Simulation summary

formula; space group; system; theory; remark; result; expt.
Ti3Si2N6(0001); P-3m1, #164; -; r²SCAN; -; work function φ 5.10 eV; -
Al2Si4O10(O2); P-1, #2; -; r²SCAN+rVV10; -; "shear modulus of elasticity 40 GPa; Young's modulus (Y) 98 GPa"; -
ZnAl3SiN5; P1; -; r²SCAN; -; mean atomic volume 10.3 Å³/atom; -
Cu4Ge2HI4Cl; P-3m1; -; an independent-particle absorption spectrum (r²SCAN, shifted to HSE06's gap); -; "calculated absorption onset relative to the band gap 0.00 eV; birefringence (λ = 589 nm) 0.086; index of refraction n for 589 nm light 2.55"; -
LiTiCoSi; F-43m; -; r²SCAN; -; formation energy -0.59 eV per atom; -
LiMg4Au3Al4O12; C2/m, #12; -; r²SCAN with independent particles and HSE06's gap; -; "ε∞ (IPA) 4.98; theoretical maximum solar cell efficiency for a film 500 nm thick 4.1 %; absorption coefficient at 589 nm 0.00 per μm"; -
Te7Se2; P2/c, #13; temperature: 300, bands: hse06, carriers: holes, doping: 19; AMSET without the carriers' screening of phonons (r²SCAN's bands fitted to HSE06's, with spin-orbit coupling); -; "μh (AMSET, 300 K) 35 cm²/Vs; AMSET hole mobility along the second-best axis at 300 K 29 cm²/Vs; fraction of hole scattering due to polar phonons in the pure crystal at 300 K 66 %; Fröhlich scattering rate for holes in the pristine material at 300 K 39.6 per ps; AMSET-calculated mobility at 300 K for a hole concentration of 10¹⁹ cm⁻³ 23 cm²/Vs; AMSET electrical conductivity at 300 K for a hole concentration of 10¹⁹ cm⁻³ 37 S/cm"; -
Na2UF6; P-3, #147; -; r²SCAN+U; -; mean atomic volume 12.8 Å³/atom; Na2UF6 (P3): volume 13.01 Å³/atom (diffraction)
MgZnBr4; P21/c; (001) surface; r²SCAN; -; surface energy per unit area 0.09 J/m²; -
zinc-blende MgSe; F-43m; -; r²SCAN+rVV10; -; "mass per unit volume 3.29 g/cc; ΔE vs. competing phases 24 meV atom⁻¹; crystal binding energy relative to isolated atoms 3.71 eV per atom"; "MgSe (cubic): density 4.2 g/cm³; MgSe (phase not stated): cohesive energy 662 kJ/mol, or 3.43 eV per atom (heats of formation)"
Mn2TiO6; P42/mnm; (100) surface; r²SCAN; -; surface energy per unit area 1.30 J/m²; -
GaO; P42/m; -; r²SCAN; -; formation energy -1.73 eV per atom; -
Sr3Sn2O5S2; I4/mmm; -; r²SCAN+rVV10; -; "mass per unit volume 5.45 g/cc; ΔE vs. competing phases 24 meV atom⁻¹; crystal binding energy relative to isolated atoms 5.13 eV per atom"; -
Mn7CoBi4Sb4; C2/m; -; r²SCAN; -; net magnetization 1.74 μ_B/atom; -
CoNi6Cu; Fm-3m, #225; -; r²SCAN; -; "mass per unit volume 9.26 g/cc; ΔE vs. competing phases 35 meV atom⁻¹; crystal binding energy relative to isolated atoms 4.54 eV per atom; total density of states (TDOS) at EF 0.95 per eV per atom"; -
Ho6IrO12; R-3, #148; -; r²SCAN; "4f moments left out; the magnetic order is undecided"; net magnetization 0.16 μ_B/atom; -
PbMgS2; R-3m, #166; -; r²SCAN; -; "mass per unit volume 5.58 g/cc; ΔE vs. competing phases 68 meV atom⁻¹; crystal binding energy relative to isolated atoms 3.70 eV per atom"; -
Ge2Se3; R-3m, #166; -; vdW-DF-cx; -; formation energy -0.22 eV per atom; -
Ba8ZrTi7O24; I4mm, #107; -; r²SCANh; -; formation energy -3.45 eV per atom; -
Ca2SiO3(CN2); P-62m; -; PBE0; -; formation energy -2.13 eV per atom; -
Sn2SeS; Pmn21, #31; temperature: 300; r²SCAN+rVV10; -; lattice thermal conductivity along [001] at 300 K obtained by solving the BTE with r2SCAN force constants 1.47 W m-1 K-1; -
Mg8AlO; P-3m1, #164; -; r²SCAN; -; K0 51 GPa; -
A15 Ta3Sn; -; gap: HSE06; Meep, on PBEsol; -; "reticle-induced offset in best focus between two pitches 7.1 nm; image contrast of the mask's dense lines 94.2 %"; -
ScHS; P-6m2, #187; carriers: holes; HSE06 with spin-orbit coupling where it matters, at 300 K; -; density of states effective mass of holes calculated with the HSE06 hybrid functional 0.22 m_0; -